Simulation summary

At the r2SCAN meta-GGA level, In2Ba2O5 (Ima2) shows a calculated band gap of 1.41 eV. Measurements on it find an optical gap of 2.94 eV (at an unstated temperature, by diffuse reflectance spectroscopy, on a polycrystal). At the r2SCAN meta-GGA level, Ir2GaO6 (P-421m) shows a calculated band gap of 0.00 eV. At the G0W0 with spin-orbit coupling level, PtK2C2 (P-3m1) shows a calculated band gap of 1.70 eV. At the r2SCAN+rVV10 level, Hg3SiS2F6 (P-3m1) shows a calculated band gap of 3.40 eV.